We ran PBE0 on monoclinic Y15FeO32 [Cm] (remark: the magnetic order is undecided) and found that its maximum local magnetic moment is 4.00 μ_B and its saturation magnetisation μ_0M_s is 0.10 T. We ran r2SCAN+U on wolframite-type MoMnO4 [P2/c] and found that its maximum local magnetic moment is 4.11 μ_B, its saturation magnetisation μ_0M_s is 0.00 T and its energy advantage of parallel spin alignment over the best alternative arrangement is -6 meV per magnetic atom. We ran r2SCAN meta-GGA on tetragonal Al3Co4Ta [I4/mmm] and found that its maximum local magnetic moment is 0.77 μ_B, its saturation magnetisation μ_0M_s is 0.27 T, its abs((N_↑ − N_↓)/(N_↑ + N_↓)) at E_F is 45 % and its energy advantage of parallel spin alignment over the best alternative arrangement is 19 meV per magnetic atom. We ran r2SCAN meta-GGA on L10 NiPt [P4/mmm] and found that its maximum local magnetic moment is 0.97 μ_B, its saturation magnetisation μ_0M_s is 0.57 T, its abs((N_↑ − N_↓)/(N_↑ + N_↓)) at E_F is 61 % and its energy advantage of parallel spin alignment over the best alternative arrangement is 37 meV per magnetic atom. Experiment gives Ni0.5Pt0.5 (alloy, Fm-3m) an ordered moment of 0.28 μB (for Ni, magnetic diffuse neutron scattering) and a saturation moment per atom of 0.22 μB (average moment per atom). When monoclinic Nb24Cu5S40 [Cm] is calculated with r2SCAN meta-GGA (remark: the magnetic order is undecided), the maximum local magnetic moment is 0.24 μ_B, the saturation magnetisation μ_0M_s is 0.00 T and the abs((N_↑ − N_↓)/(N_↑ + N_↓)) at E_F is 5 %. We ran r2SCAN meta-GGA on Fe3Ni2 [I4/mmm] and found that its maximum local magnetic moment is 2.96 μ_B, its saturation magnetisation μ_0M_s is 2.02 T, its abs((N_↑ − N_↓)/(N_↑ + N_↓)) at E_F is 60 % and its energy advantage of parallel spin alignment over the best alternative arrangement is 63 meV per magnetic atom. Measurements on Fe0.6Ni0.4 (alloy, Fm-3m) find an ordered moment of 2.44 μB (polycrystal, for Fe, 298 K, disordered, neutron scattering). Measurements on Fe0.6Ni0.4 (alloy, L1_0, P4/mmm) find a saturation magnetisation of 1.847 T (film). When rhombohedral K3Na8Fe(NO3)2(SO4)6·6H2O [R-3] is calculated with r2SCAN+U+rVV10 (remark: the magnetic order is undecided), the maximum local magnetic moment is 4.05 μ_B, the saturation magnetisation μ_0M_s is 0.07 T and the energy advantage of parallel spin alignment over the best alternative arrangement is 0.0 meV per magnetic atom. When NaBa3N [P63/mmc] is calculated with r2SCAN meta-GGA (remark: the magnetic order is undecided), the maximum local magnetic moment is 0.05 μ_B, the saturation magnetisation μ_0M_s is 0.02 T and the abs((N_↑ − N_↓)/(N_↑ + N_↓)) at E_F is 15 %. We ran r2SCAN+rVV10 on triclinic PdB12S11O54 [P1] and found that its maximum local magnetic moment is 0.97 μ_B and its saturation magnetisation μ_0M_s is 0.03 T. We ran r2SCAN+U+rVV10 on tetragonal VTi2O6 [P42/mnm] and found that its maximum local magnetic moment is 0.80 μ_B, its saturation magnetisation μ_0M_s is 0.00 T and its energy advantage of parallel spin alignment over the best alternative arrangement is -2 meV per magnetic atom. When tetragonal Ni4Fe [I4/m] is calculated with r2SCAN meta-GGA, the maximum local magnetic moment is 3.09 μ_B, the saturation magnetisation μ_0M_s is 1.27 T, the abs((N_↑ − N_↓)/(N_↑ + N_↓)) at E_F is 72 % and the energy advantage of parallel spin alignment over the best alternative arrangement is 70 meV per magnetic atom. When Ni4Fe (cubic, Fm-3m) is measured, the saturation magnetisation is 1 T (298 K). When orthorhombic IrCr7N16 [Amm2] is calculated with r2SCAN meta-GGA, the maximum local magnetic moment is 1.49 μ_B, the saturation magnetisation μ_0M_s is 0.07 T and the abs((N_↑ − N_↓)/(N_↑ + N_↓)) at E_F is 13 %. We ran r2SCAN meta-GGA on rhombohedral ZnV7 [R-3m] (remark: the magnetic order is undecided) and found that its maximum local magnetic moment is 0.55 μ_B, its saturation magnetisation μ_0M_s is 0.05 T and its abs((N_↑ − N_↓)/(N_↑ + N_↓)) at E_F is 1 %. When tetragonal Rb3Ge4 [P-4] is calculated with r2SCAN meta-GGA, the maximum local magnetic moment is 0.07 μ_B, the saturation magnetisation μ_0M_s is 0.01 T and the abs((N_↑ − N_↓)/(N_↑ + N_↓)) at E_F is 2 %. When triclinic Zr7Hf8AuO32 [P1] is calculated with PBE0 (remark: the magnetic order is undecided), the maximum local magnetic moment is 0.46 μ_B and the saturation magnetisation μ_0M_s is 0.02 T. We ran r2SCAN meta-GGA on cubic VSr6O8 [Fm-3m] (remark: the magnetic order is undecided) and found that its maximum local magnetic moment is 0.81 μ_B, its saturation magnetisation μ_0M_s is 0.00 T and its energy advantage of parallel spin alignment over the best alternative arrangement is -1 meV per magnetic atom. We ran r2SCAN meta-GGA on G-phase Co16Sc6Si7 and found that its maximum local magnetic moment is 1.23 μ_B, its saturation magnetisation μ_0M_s is 0.00 T, its abs((N_↑ − N_↓)/(N_↑ + N_↓)) at E_F is 0.00 % and its energy advantage of parallel spin alignment over the best alternative arrangement is -17 meV per magnetic atom. We ran r2SCAN meta-GGA on inverse Heusler AlCoFe2 and found that its maximum local magnetic moment is 2.77 μ_B, its saturation magnetisation μ_0M_s is 1.54 T, its abs((N_↑ − N_↓)/(N_↑ + N_↓)) at E_F is 56 % and its energy advantage of parallel spin alignment over the best alternative arrangement is 102 meV per magnetic atom. We ran DFT (PBEsol) on rhombohedral Al3VHf2 [R-3m] and found that its maximum local magnetic moment is 0.92 μ_B, its saturation magnetisation μ_0M_s is 0.00 T, its abs((N_↑ − N_↓)/(N_↑ + N_↓)) at E_F is 0.00 % and its energy advantage of parallel spin alignment over the best alternative arrangement is -22 meV per magnetic atom. When tetragonal Pd3Mo2 [I4/mmm] is calculated with r2SCAN meta-GGA (remark: the magnetic order is undecided), the maximum local magnetic moment is 0.21 μ_B, the saturation magnetisation μ_0M_s is 0.00 T, the abs((N_↑ − N_↓)/(N_↑ + N_↓)) at E_F is 0.00 % and the energy advantage of parallel spin alignment over the best alternative arrangement is -2 meV per magnetic atom. We ran r2SCAN meta-GGA on monoclinic Rh2Er5O12 [C2/m] (remark: 4f moments left out; the magnetic order is undecided) and found that its maximum local magnetic moment is 0.70 μ_B, its saturation magnetisation μ_0M_s is 0.15 T, its abs((N_↑ − N_↓)/(N_↑ + N_↓)) at E_F is 100 % and its energy advantage of parallel spin alignment over the best alternative arrangement is 0.0 meV per magnetic atom. When trigonal CrTiAs2 [P-3m1] is calculated with r2SCAN meta-GGA (remark: the magnetic order is undecided), the maximum local magnetic moment is 2.90 μ_B, the saturation magnetisation μ_0M_s is 0.00 T, the abs((N_↑ − N_↓)/(N_↑ + N_↓)) at E_F is 0.00 % and the energy advantage of parallel spin alignment over the best alternative arrangement is -6 meV per magnetic atom. When monoclinic PdFe3As8 [P2/m] is calculated with r2SCAN meta-GGA, the maximum local magnetic moment is 1.57 μ_B, the saturation magnetisation μ_0M_s is 0.01 T and the abs((N_↑ − N_↓)/(N_↑ + N_↓)) at E_F is 47 %. We ran r2SCAN meta-GGA on triclinic TaGa4Mg3Ag8F28 [P1] (remark: the magnetic order is undecided) and found that its maximum local magnetic moment is 0.39 μ_B, its saturation magnetisation μ_0M_s is 0.02 T and its energy advantage of parallel spin alignment over the best alternative arrangement is 0.0 meV per magnetic atom.